| Compound | Space group | Method | Result | measured |
|---|---|---|---|---|
| Ag2OF3 | P-1 | DFT-HSE06 | magnitude of the largest Ag magnetic moment within atomic spheres 0.55 μ_B; magnitude of the largest O magnetic moment within atomic spheres 0.53 μ_B | - |
| cesium beryllium phosphate | Pnma | DFT-r2SCAN | bulk modulus B$_{0}$ 74 GPa | - |
| Cl$_{6}$GeMnNa$_{2}$ | R3 | r²SCAN+U | electron eff. mass (ab plane) 2.3 mₑ; effective electron mass in the c direction 1.6 mₑ | - |
| Cl$_{8}$HfNa$_{2}$Pb | P2/m | r²SCAN+rVV10 | ΔE$_{hull}$ 62 meV per atom; cohesive energy 3.83 eV per atom; density 3.65 g/cc; DFT+SOC formation energy -1.925 eV per atom | - |
| Li3Sm3ZrSe8 | R-3m | r²SCAN+rVV10 | electron effective mass m* 0.57 mₑ | - |
| LiSrAlF6 | P-31c | DFT-r2SCAN | second-order elastic constant C$_{11}$ 106 GPa; second-order elastic constant C$_{12}$ 40.5 GPa; second-order elastic constant C$_{13}$ 48.8 GPa; second-order elastic constant C$_{33}$ 105 GPa; second-order elastic constant C$_{44}$ 45.8 GPa; second-order elastic constant C$_{15}$ 20.8 GPa | - |
| Ge$_{2}$Hf$_{3}$Rh$_{4}$Si$_{2}$ | Immm | DFT-r2SCAN | mean imaginary dielectric constant ε₂ due to interband transitions at wavelengths of 800 to 2500 nm 23 | - |
| Rb2TeI2Br4 | I4/mmm | r²SCAN + SOC | SOC-induced valence-band spin splitting 0.00 meV; VB spin-splitting coefficient α 0.00 eV Å; conduction-band spin splitting 0.00 meV; k-linear conduction-band spin-splitting coefficient 0.00 eV Å | - |
| CsGe$_{2}$LaO$_{6}$ | C2/c | DFT-r2SCAN | atomic volume 17 Å³ per atom | - |
| C14H15BrO4S | P-1 | DFT-HSE06 | theoretical energy band gap 4.5 eV | - |
| NbV2Mo3 | P4/mmm | DFT-r2SCAN | real relative permittivity (n² − k²) at 633 nm -1.4; ε″(633 nm) 28 | - |
| silver niobate | Cmcm | DFT-r2SCAN | average QTAIM atomic volume of Ag 16.4 Å3; average QTAIM atomic volume of Nb 8.8 Å3; average QTAIM atomic volume of O 11.8 Å3 | - |
| potassium magnesium carbonate | R$\bar{3}$m | r²SCAN shifted to the HSE06 gap | zero-frequency electronic refractive index 1.59; high-frequency relative permittivity 2.52; optical constant n at 589 nm 1.60; birefringence Δn at long wavelengths 0.150; 589 nm birefringence 0.157; Abbe number V$_{d}$ 74 | - |
| C$_{2}$GaSY$_{4}$ | P$\bar{6}$m2 | DFT-r2SCAN | ratio of absorption cross-section to particle volume for a small sphere suspended in water at wavelengths of 400 to 700 nm 21 μm²/μm³; ratio of absorption cross-section to particle volume for a small sphere suspended in water at wavelengths of 700 to 1350 nm 6.1 μm²/μm³ | - |
| La3ZnO | Cmcm | r²SCAN+rVV10 | atomic volume 25 Å³ per atom | - |
| B$_{2}$Co$_{3}$Er | P6/mmm | DFT-r2SCAN | atomic volume 11 Å³ per atom | volume = 10.94 Å³/atom (diffraction) |